Computed values

When TaMoAs3 (C2/m) (+1% uniaxial deformation along [100]) is calculated with GGA-PBE, the volume per atom is 18.4 Å^3/atom. When Y4TiMn3O14 (R-3m) is calculated with PBE+U, the volume per atom is 11.6 Å^3/atom. When GaKSe2 (I-42d) (ε_biax = +2.4% in the (001) plane) is calculated with GGA-PBEsol, the volume per atom is 28.7 Å^3/atom. We ran MACE-MPA-0 (machine-learned potential) on Ti6HfC2N5 (R3m) and found that its volume per atom is 10.1 Å^3/atom. We ran PET-MAD-S 1.6 (machine-learned potential) on MgNaAs (P4/nmm) (+1.5% uniaxial deformation along [001]) and found that its volume per atom is 22.9 Å^3/atom. When unstrained MgNaAs (P4/nmm) is measured, the volume is 23.18 Å³/atom (diffraction). When Ni6FeMn (P4/mmm) is calculated with PET-OMat-S (machine-learned potential), the volume per atom is 11.2 Å^3/atom. When ordered CdSe0.5Te0.5 (P3m1) is calculated with GGA-PBE, the volume per atom is 33.1 Å^3/atom. We ran DFT-LDA on ZrSe2 (P21/c) and found that its volume per atom is 22.2 Å^3/atom. We ran vdW-DF2 on HfTi2CN2 (P3m1) (ε_biax = -1% in the (0001) plane) and found that its volume per atom is 11.1 Å^3/atom. We ran r2SCAN+rVV10 on GePb2 (I-4m2) and found that its volume per atom is 34.5 Å^3/atom. When AlGa3In2Sb6 (Cm) is calculated with GGA-PBE, the volume per atom is 32.2 Å^3/atom. When selenospinel Rh2CuSe4 (at 10 gigapascals) is calculated with PET-OMAD-S (machine-learned potential), the volume per atom is 17.5 Å^3/atom. When BAlP2 (P-4m2) is calculated with r²SCAN, the volume per atom is 15.9 Å^3/atom. When Sb2Se3 (Pnma) is calculated with PET-OMAD-S+D3(BJ) (machine-learned potential), the volume per atom is 24.6 Å^3/atom. In experiments on it, the volume is 26.92 Å³/atom (diffraction). When NbZr2Sr3O9 (P-3m1) is calculated with PET-OMat-S (machine-learned potential), the volume per atom is 14.3 Å^3/atom. We ran PET-MAD-S 1.6 (machine-learned potential) on WSiC2 (P3m1) (+1.2% biaxial strain in the (10-10) plane) and found that its volume per atom is 11.6 Å^3/atom. We ran GGA-PBE on Ni2PdPt3Co2 (Pmm2) (ε_biax = -1% in the (100) plane) and found that its volume per atom is 13.3 Å^3/atom. We ran PET-OMat-S+D3(BJ) (machine-learned potential) on Ga2AlYN4 (Pm) and found that its volume per atom is 12.7 Å^3/atom. When InGe2TaTe8 (Cm) (+1.5% uniaxial strain along [010]) is calculated with rev-vdW-DF2, the volume per atom is 31.0 Å^3/atom. We ran r²SCAN on Pd6Ge2Si (P-6) (ε_biax = +0.5% in the (0001) plane) and found that its volume per atom is 14.9 Å^3/atom. When Cu11Ag3Ir2 (P3m1) is calculated with DFT-LDA, the volume per atom is 12.5 Å^3/atom. When HfNbO4 (P-4m2) (-1% uniaxial strain along [001]) is calculated with PET-OMat-S (machine-learned potential), the volume per atom is 11.0 Å^3/atom. We ran GGA-PBEsol on HgCu2SiSe4 (I-4) (at 4 gigapascals) and found that its volume per atom is 21.0 Å^3/atom. When TiHf2S6 (C2/m) is calculated with DFT-LDA, the volume per atom is 19.5 Å^3/atom.